Simulation summary

With PBEsol, we obtain for cubic Ba2As (space group Fm-3m, cubic) a volume of 38.4 Å³ per atom. When Ba2As (I4/mmm) is measured, the volume is 38.07 Å³/atom (diffraction).
Calculations on tetragonal Ba4ZnO5 (space group I4, tetragonal) with HSE06 yield an energy of formation of -2.21 eV per atom.
Calculations on monoclinic SnSe2O6 (space group P21/c, monoclinic) (-2.4% biaxial strain parallel to (100)) with PBEsol yield a lowest optical phonon at the zone centre (negative if imaginary) of 35.02 cm⁻¹.
Calculations on hcp Ti with vdW-DF3-opt2 yield a calculated band gap of 0.00 eV. When Ti (P63/mmc) is measured, the band gap is 0 eV (a metal, no gap).
Calculations on rhombohedral LaYSiSe (space group R3m, rhombohedral) with PBEsol (remark: without LO-TO splitting) yield a top optical phonon of 286 cm⁻¹.
With r2SCAN+D3(BJ)+SOC, we obtain for SrCaCu2Ga2 (space group P-3m1) a density of states within about 0.2 eV of the Fermi level of 0.647 states/eV per atom.
With r2SCAN+rVV10, we obtain for BeCd4Se2Te3 (space group Cm) a mean electron mass of 0.12 electron masses.
With LDA+SOC, we obtain for monoclinic Ag2ZnSnS3Se (space group Cm, monoclinic) (remark: doubtful: it includes the strain energy of another functional's geometry) an energy of formation of -0.37 eV per atom.